How well do first-principles methods describe eta-Mo6Co6C?

Lattice constant a: calculated: DFT (PBE) 10.85 Å | expt.: 10.907 Å (295 K, time-of-flight powder neutron diffraction)
Debye temperature: calculated: r2SCAN meta-GGA 460 K | expt.: 481 K (calorimetric, T^3 term of low-temperature specific heat)